DFT results

r2SCAN run on G-phase MnAl₁₂ finished: largest atomic magnetic moment = 2.10 μB, magnetization = 0.00 T, absolute spin polarisation at the Fermi level = 0.00 %
r2SCAN+U run on ZnCoFe₄O₈ (R3m, #160) finished: largest atomic magnetic moment = 3.97 μB, magnetization = 1.01 T, magnetic energy difference ΔE = E_other − E_FM (lowest-energy other order) = -124 meV per magnetic atom [experiment: Co0.5Zn0.5Fe2O4 (alloy, Fd-3m): saturation moment per atom = 0.8286 μB (nanostructure, 4 K, VSM to 10 T)]
r2SCANh run on TiMoN2 (P63/mmc) finished: largest atomic magnetic moment = 0.27 μB, magnetization = 0.19 T
r2SCAN+U run on Fe₁₇O₁₈ (P-1, #2) finished: largest atomic magnetic moment = 3.91 μB, magnetization = 0.00 T, magnetic energy difference ΔE = E_other − E_FM (lowest-energy other order) = -46 meV per magnetic atom